Task: estimate the LAK result for monoclinic NbS2Cl2 (space group C2/m, monoclinic).
Answer: enthalpy of formation -1.30 eV atom⁻¹

Q: What does PBE0 give for rock-salt BaS (space group Fm-3m)?
A: The unit-cell edge length a is 6.408 angstrom.
As measured, it has a = 6.37 Å (face-centered cubic).

Task: estimate the RPBE result for Th3N4 (space group R-3m).
Answer: cell volume per atom 17.4 A^3/atom
In experiments on Th3N4 (R-3m), the volume is 16.94 Å³/atom (diffraction).

Task: estimate the PBE+D3 result for hcp Dy.
Answer: cell volume per atom 30.3 A^3/atom
In the lab, it shows a volume of 31.53 Å³/atom (49 K, diffraction).

Task: estimate the BLYP result for half-Heusler ZrCoSb (space group F-43m).
Answer: enthalpy of formation -0.68 eV atom⁻¹

Q: What does PET-OMATPES (a learned potential that was trained on r2SCAN), at its own relaxed structure and not DFT's give for antifluorite K2O?
A: The cell volume per atom is 21.5 A^3/atom.
As measured, K2O (Fm-3m) has a volume of 22.22 Å³/atom (diffraction).

Task: estimate the PBE+U result for monoclinic CoP2 (space group P21/c, monoclinic).
Answer: unit-cell edge length a 5.556 angstrom, lattice constant b 5.563 angstrom, unit-cell edge length c 5.616 angstrom and β 115.45 degrees
When CoP2 (P21/c) is measured, a = 5.55, b = 5.54, c = 5.61 Å (powder, on the paper's own axes).

Task: estimate the vdW-DF2 result for TmNi2B2C (space group I4/mmm).
Answer: cell volume per atom 11.3 A^3/atom

Task: estimate the B3LYP result for wurtzite InN.
Answer: unit-cell edge length a 3.575 angstrom and unit-cell edge length c 5.779 angstrom
Measurements on InN (P63mc) find a = 3.544 Å.

Q: What does revPBE+D3 give for cubic BiPdGd (space group F-43m, cubic)?
A: The cell volume per atom is 24.4 A^3/atom.

Q: What does r2SCANh give for orthorhombic ZnGdCsTe3 (space group Cmcm, orthorhombic)?
A: The cell volume per atom is 37.4 A^3/atom.
Measurements on ZnGdCsTe3 (Cmcm) find a volume of 35.98 Å³/atom (153 K, diffraction).

Q: What does PBE give for CaIrO3 (space group Cmcm)?
A: The K0 is 159 GPa.
Experiment gives CaIrO3 (Cmcm) a bulk modulus of 180.2 GPa (powder, in situ x-ray diffraction under pressure).

Task: estimate the HSE06+D3 result for rock-salt CaS (space group Fm-3m).
Answer: TO(Γ) frequency 249 cm-1
When it is measured, the zone-centre TO phonon is 229 cm⁻¹.

Task: estimate the revPBE+D3 result for 1T-PtS2 (remark: without LO-TO splitting).
Answer: maximum zone-center phonon frequency (no LO-TO splitting) 347 cm-1
When PtS2 (P-3m1) is measured, the highest zone-centre phonon is 343 cm⁻¹ (film, Raman).

Task: estimate the optB86b-vdW result for Ba4Ag3Ge20 (space group Pm-3n).
Answer: enthalpy of formation -0.30 eV atom⁻¹

Q: What does RPBE give for spinel Cr2MnS4?
A: The unit-cell edge length a is 10.199 angstrom.
As measured, Cr2MnS4 (Fd-3m) has a = 10.07 Å (spinel).

Task: estimate the vdW-DF3-opt2 result for GdAlO3 perovskite (space group Pnma).
Answer: K0 194 GPa
Experimentally, it has a bulk modulus of 191 GPa (orthorhombic perovskite, single crystal, single-crystal XRD).

Q: What does B3LYP, Reuss's bound, as under hydrostatic pressure give for orthorhombic VInO4?
A: The K0 is 81 GPa.
In the lab, it shows a bulk modulus of 69 GPa (powder, synchrotron X-ray diffraction in a diamond-anvil cell).

Task: estimate the r2SCAN result for rock-salt KBr (space group Fm-3m, cubic).
Answer: enthalpy of formation -1.99 eV atom⁻¹
In experiments on it, the formation enthalpy is -393.9 kJ/mol (compiled standard enthalpy).

Task: estimate the r2SCAN+D3 result for orthorhombic MnGeO3 (space group Pbca, orthorhombic) (remark: D3 may have made this false; in its own antiferromagnetic order).
Answer: magnetic moment 0.00 Bohr magnetons per atom

Q: What does RPBE give for CsCl-type RhGd?
A: The cell volume per atom is 21.4 A^3/atom.
When it is measured, the volume is 20.27 Å³/atom (diffraction).

Task: estimate the HSEsol result for V2CAs (space group P63/mmc).
Answer: cell volume per atom 11.2 A^3/atom

Q: What does rev-vdW-DF2 give for C15 Co2Zr (space group Fd-3m, cubic)?
A: The cell volume per atom is 13.4 A^3/atom.
When it is measured, the volume is 13.89 Å³/atom (diffraction).

Q: What does rev-vdW-DF2 give for full-Heusler SnHfNi2 (space group Fm-3m, cubic)?
A: The longitudinal acoustic velocity (vL) is 4.48 km s⁻¹, the transverse speed of sound is 2.09 km s⁻¹ and the Debye temperature (ΘD) is 278 K.
Experiment gives it a Debye temperature of 280 K (calorimetric, low-temperature specific heat).

Task: estimate the r2SCAN result for KAsSe2 (space group Cc).
Answer: cell volume per atom 31.9 A^3/atom
As measured, KAsSe2 (P1) has a volume of 30.79 Å³/atom (diffraction).

Q: What does G0W0@PBE give for orthorhombic BaNaP3O9 (space group P212121, orthorhombic) (based on the r2SCAN crystal structure)?
A: The computed minimum vertical gap between the valence and conduction bands is 8.95 eV.

Task: estimate the vdW-DF3-opt2 result for cubic SrTiO3 (space group Pm-3m).
Answer: cell volume per atom 11.9 A^3/atom
When SrTiO3 (Pm-3m) is measured, the volume is 11.85 Å³/atom (diffraction).

Task: estimate the r2SCAN+D3 result for BiMg2VO6 (space group Pnma).
Answer: cell volume per atom 13.0 A^3/atom

Task: estimate the vdW-DF3-opt2 result for hexagonal ReB4 (space group P63/mmc, hexagonal).
Answer: enthalpy of formation -0.19 eV atom⁻¹

Q: What does RPBE give for trigonal Al3Pt2 (space group P-3m1, trigonal)?
A: The enthalpy of formation is -0.98 eV atom⁻¹.
Experimentally, it has a formation enthalpy of -475 kJ/mol (quoted from the de Boer and Pretorius compilations).

Q: What does r2SCAN with spin-orbit coupling give for orthorhombic Sn3HgCs2Se8 (space group P212121, orthorhombic) (r2SCAN+rVV10 optimized structure)?
A: The computed electronic band gap is 1.36 eV.
In experiments on Sn3HgCs2Se8 (P212121), the band gap is 1.96 eV (orthorhombic).

Q: What does r2SCAN+D3 give for zabuyelite (Li2CO3)?
A: The unit-cell edge length a is 8.314 angstrom, the lattice constant b is 4.955 angstrom, the unit-cell edge length c is 6.040 angstrom and the β is 114.67 degrees.
When it is measured, a = 8.361, b = 4.977, c = 6.196 Å (298 K, neutron powder diffraction, on the paper's own axes).